Within r2SCAN+U+rVV10, RbVI3 (P63cm) is found to have a mean atomic volume of 37.5 Å^3/atom. Experimentally, it has a volume of 37.76 Å³/atom (diffraction).